Calculations on the (110) tetragonal TiNiCu surface (I4mm, tetragonal) (11.1 Å film) with PBEsol (remark: doubtful: it includes the strain energy of another functional's geometry) yield a surface energy per unit area of 1.98 J/m^2.
Calculations on triclinic Zr2SnSiO8 (P-1, triclinic) with PBEsol yield a theoretical band gap E_g of 2.72 eV.
With WC, we obtain for tetragonal HfC (I4/mmm, tetragonal) (under +0.5% of biaxial strain in the (001) plane) an electronic DOS in a window of about ±0.4 eV centered on the Fermi energy of 0.151 states/eV per atom.
Calculations on tetragonal SnSiC2 (P-4m2, tetragonal) with PBEsol+D3(BJ) yield a cell volume per atom of 12.9 A^3/atom.
With HSE06@PBE, we obtain for chalcopyrite Ga2PAs a theoretical band gap E_g of 1.99 eV. In the lab, Ga2PAs (alloy, F-43m) shows a band gap of 2.0 eV (300 K).
Calculations on the (11-20) surface of Zr2IrAuSn2 (R3m) (6.8 Å film) with r2SCAN+D3(BJ)-ATM yield a surface energy per unit area of 1.97 J/m^2.
Calculations on tetragonal V2FePd (P4/mmm, tetragonal) with TPSS yield an electronic DOS in a window of about ±0.4 eV centered on the Fermi energy of 1.132 states/eV per atom.
Calculations on a Mn(Ru) center in cubic RuCoAl2 (Fm-3m, cubic) (1 in 8) with PBE yield a lattice constant a of 5.869 angstrom, an average distance from the dopant site to its 8 nearest neighbors of 2.590 angstrom and a ΔV/V (per-atom volumes) of -0.031 %.
With HSE06@PBE, we obtain for the (010) monoclinic Ge2N2O surface (Cc, monoclinic) (8.1 Å film) a theoretical band gap E_g of 3.13 eV.
With PBE+D3(BJ), we obtain for a Sb(Se) center (site 2 of 4) in trigonal WMoSe4 (P-3m1, trigonal) (1 in 24) a theoretical maximum bandgap in the neighbourhood of the Fermi energy of 0.581 eV and a theoretical HOMO-LUMO gap of 0.000 eV. Measurements on Mo0.5W0.5Se2 (monolayer, P63/mmc) find an optical gap of 1.65 eV (monolayer, 12 K, photoluminescence).
Calculations on Bi2Te3 (R-3m) with PET-OMAD-S+D3(BJ) (machine-learned potential) yield a cell volume per atom of 31.6 A^3/atom. Measurements on it find a volume of 33.95 Å³/atom (diffraction).
With PBEsol, we obtain for the (010) surface of In2GaAsSb2 (Imm2) (13.3 Å film) a theoretical band gap E_g of 0.00 eV.